First-principles data

## scheelite-type yttrium vanadate [#88]
HSE06 results
cell volume per atom: 11.8 Å³ per atom
expt.: YVO4 (I41/amd): volume = 13.28 Å³/atom (diffraction)

## KAu2AsO4 [#121]
optB86b-vdW results
cell volume per atom: 15.4 Å³ per atom